In3La (Pm-3m, No. 221) by rVV10 -> lattice parameter along the a axis 4.829 Å; vs experimental value: a = 4.732 Å
wurtz-kesterite SnZnLi2Se4 by vdW-DF3-opt2 -> lattice parameter along the a axis 6.735 Å, cell parameter along the b axis 7.061 Å, length of lattice vector c 10.695 Å, interaxial angle β 128.98 deg; vs experimental value: a = 6.685, b = 7.03 Å (single crystal, 296 K, single-crystal X-ray diffraction, on the paper's own axes)
AlSc2 (P63/mmc, No. 194) by PBE0 -> lattice parameter along the a axis 4.888 Å, length of lattice vector c 6.153 Å; vs experimental value: a = 4.888, c = 6.166 Å (Ni2In type, powder, X-ray diffraction)
Be2SiO4 (R-3, No. 148) by HSE06+D3 -> lattice parameter along the a axis 12.380 Å, length of lattice vector c 8.189 Å; vs experimental value: a = 12.472, c = 8.253 Å
HoMnO3 (P63cm) by r²SCANh -> lattice parameter along the a axis 6.077 Å, length of lattice vector c 11.377 Å; vs experimental value: a = 6.135, c = 11.418 Å (hexagonal, 298 K, synchrotron powder XRD)
NaB15 (Imma, No. 74) by SCAN -> lattice parameter along the a axis 5.822 Å, cell parameter along the b axis 10.238 Å, length of lattice vector c 8.395 Å; vs experimental value: a = 5.847, b = 10.298, c = 8.415 Å (diffraction, on the paper's own axes)
tetragonal TiBaO3 (P4mm, No. 99) by vdW-DF2 -> lattice parameter along the a axis 4.036 Å, length of lattice vector c 4.356 Å; vs experimental value: a = 3.995, c = 4.034 Å (tetragonal, 298 K)
Bi4Pd3Ce3 (I-43d, No. 220) by vdW-DF-cx -> lattice parameter along the a axis 9.913 Å; vs experimental value: a = 10.058 Å (cubic Y3Sb4Au3 type, XRD)